F₁₂K₂LiRh₃ (#166) / DFT (r2SCAN) / average volume per atom 15 Å3/atom
Ni₅PtSc₆ (#65) / DFT (r2SCAN) / average volume per atom 16 Å3/atom
Cu₂Ga₅Sc₄ (#10) / DFT (r2SCAN) / average volume per atom 17 Å3/atom
Li3Nd2YSe6 (C2/m) / DFT (r2SCAN) / average volume per atom 24 Å3/atom
Ag₂GdO₄Y (#164) / DFT (r2SCAN) / average volume per atom 17 Å3/atom
AuGa (#63) / DFT (r2SCAN) / average volume per atom 19 Å3/atom; vs lab value: AuGa (Pnma): volume = 17.14 Å³/atom (diffraction)
Na₂PdS₂ (#71) / DFT (r2SCAN) / average volume per atom 20 Å3/atom
AuHf₂Rh (#123) / DFT (r2SCAN) / average volume per atom 18 Å3/atom
C₇H₄AgNO₅ (#14) / r2SCAN+rVV10 / average volume per atom 10 Å3/atom
S₃Se₄SiY₈ (#166) / DFT (r2SCAN) / average volume per atom 23 Å3/atom
BiCaO₆Os (#163) / DFT (r2SCAN) / average volume per atom 14 Å3/atom
Br₅Cs₂FPb₂ (#38) / r2SCAN+rVV10 / average volume per atom 36 Å3/atom